{"compound": "Hg2PBr", "space_group": "R3m, rhombohedral", "system": "at the lattice parameters of Hg2PI", "method": "PBE+D3(BJ)", "electronic DOS in a window of about ±0.2 eV centered on the Fermi energy [states/eV per atom]": 0.128}
{"compound": "Ba2ZrTiO6", "space_group": "Pmm2, orthorhombic", "system": "(001) biaxial strain, ε = -3%", "experimental value": "unstrained Ba2ZrTiO6 (alloy, Pm-3m): band gap 3.3 eV (diffuse reflectance)", "method": "DFT-PBEsol", "computed bandgap [eV]": 2.5}
{"compound": "MgCdCu4Si2Se8", "space_group": "Pm", "system": "-2% biaxial strain in the (001) plane", "method": "DFT-PBE", "hole effective mass (harmonic mean over directions) [mₑ]": 0.384}
{"compound": "B2 nickel monoaluminide", "space_group": "Pm-3m, cubic", "system": "(111) biaxial strain, ε = +0.8%", "method": "EAM (force field)", "remark": "without LO-TO splitting", "highest phonon wavenumber at q = 0 (without LO–TO splitting) [1/cm]": 326}
{"compound": "HfZrN2", "space_group": "P-6m2, hexagonal", "system": "(0001) biaxial strain, ε = -1%", "method": "DFT-PBE", "electronic DOS in a window of about ±0.2 eV centered on the Fermi energy [states/eV per atom]": 0.268}
{"compound": "HfSnO4", "space_group": "R-3m, rhombohedral", "system": "at p = 2.5 GPa", "method": "DFT-PBEsol", "low-frequency dielectric constant": 25}
{"compound": "MnPS3 (manganese phosphorus trisulfide)", "space_group": "C2/m, monoclinic", "system": "(001) plane strained biaxially by +1%, remaining dimensions unchanged", "experimental value": "unstrained MnPS3 (monoclinic layered, antiferromagnetic, C2/m): ordered moment 4.43 μB (for Mn, neutron powder diffraction)", "method": "vdW-DF", "largest local spin magnetic moment μ_spin [Bohr magnetons]": 4.391}
{"compound": "BaCdSi2", "space_group": "Amm2, orthorhombic", "method": "DFT-PBEsol", "lowest optical phonon frequency at Γ (imaginary shown as negative) [1/cm]": 63.24}
{"compound": "TiCoNi2Al2", "space_group": "Amm2, orthorhombic", "system": "+1.6% axial strain along [010] at fixed cross-section", "method": "EAM (force field)", "remark": "doubtful: it relaxed to a cell whose proportions differ from the given one's by over 8%", "E_strained − E_unstrained [meV atom⁻¹]": 1.718, "σ (uniaxial, tension positive) [GPa]": 2.373}
{"compound": "RbAgBrI", "space_group": "R3m, rhombohedral", "method": "DFT-PBE", "computed minimum direct band gap [eV]": 2.170}
{"compound": "rock-salt lead telluride", "space_group": "Fm-3m, cubic", "system": "+1.5% axial strain along [001] at fixed cross-section", "experimental value": "unstrained PbTe (rocksalt, Fm-3m): smallest direct gap 0.32 eV (300 K, direct)", "method": "GW (G0W0 from PBE)", "computed minimum direct band gap [eV]": 1.166}
{"compound": "MnPd2", "space_group": "Pnma, orthorhombic", "system": "(001) biaxial strain, ε = -1%", "method": "DFT-PBEsol", "net magnetization [μB/atom]": 0.0}
{"compound": "Cs2Cu2Cl3Br3", "space_group": "Cm, monoclinic", "system": "+1.6% uniaxial deformation along [010]", "method": "DFT-PBEsol", "maximum distance from Cl to its first-shell neighbors [Å]": 2.514}
{"compound": "B2 YZn", "space_group": "Pm-3m", "experimental value": "volume 22.90 Å³/atom (diffraction)", "method": "SevenNet-l3i5 (machine-learned potential)", "mean atomic volume [Å^3/atom]": 23}
{"compound": "ReNiPt4Ga2", "space_group": "R-3m, rhombohedral", "method": "PET-OMat-S (machine-learned potential)", "C11 [GPa]": 249.9, "C12 [GPa]": 184.7, "C13 [GPa]": 149.7, "C33 [GPa]": 191.2, "C44 [GPa]": 7.46}
{"compound": "erniggliite (Tl2As2SnS6)", "method": "rev-vdW-DF2", "formation energy from the elements [eV/atom]": -0.4}
{"compound": "VPtSe4", "space_group": "P2/m", "system": "at 6 GPa", "method": "SCAN", "electronic DOS in a window of about ±0.2 eV centered on the Fermi energy [states/eV per atom]": 0.450, "spin polarization near EF [%]": 44.40, "largest local spin magnetic moment μ_spin [Bohr magnetons]": 1.602}
{"compound": "Ru3Ga2Sb2", "space_group": "C2/m, monoclinic", "method": "DFT-PBE", "computed bandgap [eV]": 0.0}
{"compound": "Ge3Si3N8", "space_group": "Pm, monoclinic", "system": "(100) biaxial strain, ε = -1.5%", "method": "mBJ", "electron effective mass m* [mₑ]": 0.41}
{"compound": "CdSnHg2S4", "space_group": "Pmmm, orthorhombic", "method": "WC", "electronic DOS in a window of about ±0.2 eV centered on the Fermi energy [states/eV per atom]": 0.184}
{"compound": "Fe2Co2Ni", "space_group": "I4mm, tetragonal", "method": "DFT-PBE", "remark": "doubtful: it includes the strain energy of another functional's geometry", "formation energy from the elements [eV/atom]": 0.1}
{"compound": "Pb3CdSe4", "space_group": "C2/m", "method": "DFT-PBEsol", "hole effective mass (harmonic mean over directions) [mₑ]": 0.227}
{"compound": "Ga2Al4AsPSb4", "space_group": "P3m1, trigonal", "system": "(0001) biaxial strain, ε = -2.4%", "method": "PBEsol+D3(BJ)", "remark": "doubtful: it includes the strain energy of another functional's geometry", "E_strained − E_unstrained [meV atom⁻¹]": 3.638}
{"compound": "La2Ni7AlGe2", "space_group": "P2/m", "method": "DFT-PBE", "formation energy from the elements [eV/atom]": -0.5}